crystal; symmetry; functional; mean atomic volume [A^3/atom]; lab value
Ru3Zr3SiP2; P-62m, no. 189; PBEsol; 15.1; -
PbICl; Pnma; r2SCAN+rVV10; 30.1; -
lithium aluminum sulfate; P-4, no. 81; r2SCAN; 14.6; -
Al4PtLaGe2; R-3m, no. 166; r2SCAN+rVV10; 20.3; -
C15 Ir2Np; -; r2SCAN; 18.1; volume 17.64 Å³/atom (diffraction)
KClF2; R-3m; HSE06; 23.6; -
NiCaSiN; P4/nmm, no. 129; r2SCAN; 13.9; -
Pd7K3B2; R-3m, no. 166; r2SCAN; 17.6; -
Ni4CaSi; P-6m2, no. 187; r2SCAN; 13.6; -
MoRuSn3O4; R3m, no. 160; PBE; 17.5; -
LiNaS; P4/nmm, no. 129; HSE06; 17.4; -
NaNdTi2O6; P-1; r2SCAN; 11.4; -
SnAlK; Pnma, no. 62; r2SCAN; 27.7; -
WLiNaO4; Cmcm, no. 63; r2SCAN; 13.6; -
SrCaRh2Si4; Amm2; r2SCAN; 18.9; -
Cu2ZrSn; P63/mmc; LDA; 16.0; -
α-PtO2; P-3m1; r2SCAN+rVV10; 11.3; -
BaTiSiO5; Cc; r2SCAN; 13.1; -
Na2Cs3H5; I4/mmm, no. 139; r2SCAN+rVV10; 23.8; -
Rb2Ge2O5; C2/c, no. 15; r2SCAN+rVV10; 17.5; -
Cu2La3; P4/mbm, no. 127; r2SCAN; 26.9; -
VTaH4; R-3m, no. 166; r2SCAN; 7.2; -
CdInBr3; Pnma; r2SCAN+rVV10; 30.0; -
BaHgIn; Imm2; r2SCAN; 32.1; -
ZrNa3SbO6; R-3c, no. 167; r2SCAN; 13.4; -
Na3KS4; P-6m2, no. 187; r2SCAN; 24.6; -
Pd2MgY; Fm-3m, no. 225; PBEsol; 18.5; -
InMg3Sb3; P2/m, no. 10; r2SCAN; 31.3; -
potassium hexafluoroarsenate; R3m, no. 160; r2SCAN+rVV10; 16.1; KAsF6 (R-3): volume 14.17 Å³/atom (291 K, diffraction)
ScZrCd2; Pm-3m; r2SCAN; 21.6; -
Ru3HfC; Pm-3m, no. 221; PBEsol; 13.2; -
RbSb; P2_12_12_1, no. 19; r2SCAN+rVV10; 41.9; volume 42.17 Å³/atom (diffraction)